Calculated properties

Compound & Space group & Case & observed & Method & Remark & Result \\
\hline
AlRuGa & Cmcm & - & - & HSEsol & doubtful & calculated smallest direct gap 0.789 eV \\
wurtzite CdS & P6_3mc & -0.75% uniaxial strain along [1-100] & CdS (F-43m): highest zone-centre phonon = 246 cm⁻¹ (film, 4.1 nm, 100 K, in situ resonant Raman) & Stillinger-Weber (force field) & without LO-TO splitting & top optical phonon 385 cm-1 \\
TlAlNP & Pmc21 & - & - & SCAN+rVV10 & - & energy of formation -0.29 eV/atom \\
PtAl4Si & R-3m & - & - & DFT-r2SCAN & - & volume 17.5 Å³/atom \\
MgCdPbZnSe4 & I-4 & - & - & PET-OMAD-S+D3(BJ) (machine-learned potential) & - & volume 27.3 Å³/atom \\
BaCd2Ge2 & I4/mmm & - & - & WC & - & density of states within about 0.2 eV of the Fermi level 0.393 states/eV per atom \\
YScAl2N4 & P4/mmm & - & - & PET-OMat-S (machine-learned potential) & without LO-TO splitting & top optical phonon 669 cm-1 \\
AlB3SbAs3 & Pm & - & - & PET-OMat-S (machine-learned potential) & - & elastic Debye temperature 484.5 K \\
CdB2ZrS3O3 & P1 & - & - & DFT-r2SCAN & without LO-TO splitting & top optical phonon 1286 cm-1 \\
NaMgAsO4 & I-4 & - & - & WC & - & volume 15.4 Å³/atom \\
In3AlP3As & Pmm2 & - & - & DFT-PBEsol & - & volume 24.7 Å³/atom \\
LuMoN3 & Cmcm & - & - & DFT-r2SCAN & - & transverse speed of sound in a polycrystal 3.114 km/s; elastic Debye temperature 440.5 K \\
Li3CoO4 & Cmmm & - & - & RPA@r2SCAN & not the ground state & energy of formation -1.59 eV/atom \\
HfNbTa2Ge2 & Cmcm & at 5 GPa & - & DFT-r2SCAN & - & lattice constant a 5.362 Å; lattice constant b 14.41 Å; lattice constant c 5.365 Å; density 12.48 g/cm³; mean distance to the nearest neighbour 2.687 Å; shortest distance from Hf to its first shell of neighbours 2.693 Å \\
TiTa2Nb3 & P4/mmm & +3% uniaxial strain along [110], other dimensions held & - & DFT-PBEsol & without LO-TO splitting & top optical phonon 202 cm-1 \\
HfNb2Mo & P4/mmm & +1.5% shear strain between [001] and [100] & - & DFT-r2SCAN & without LO-TO splitting & top optical phonon 222 cm-1 \\